Simulation summary

ordered Mg0.5Hg0.5Se [P3m1] by vdW-DF2 -> Voigt–Reuss–Hill shear modulus 12.40 GPa, Young's modulus (Voigt–Reuss–Hill average) 33.59 GPa, elastic modulus C11 55.74 GPa, elastic modulus C12 31.83 GPa, elastic modulus C13 25.67 GPa
ordered Ge0.25Si0.75 [P3m1], P = 8 GPa by HSE06 -> calculated minimum direct band gap 1.649 eV
GaAl2As3 [I-4m2], +2% uniaxial strain along [001] by PET-MAD-S 1.6 (machine-learned potential) -> energy relative to the unstrained structure 2.081 meV per atom, longitudinal stress in uniaxial tension (+) or compression (−) 1.478 GPa
rock-salt PbTe [Fm-3m] by PBEsol -> V/N 33.2 A^3/atom [expt.: volume 33.60 Å³/atom (diffraction)]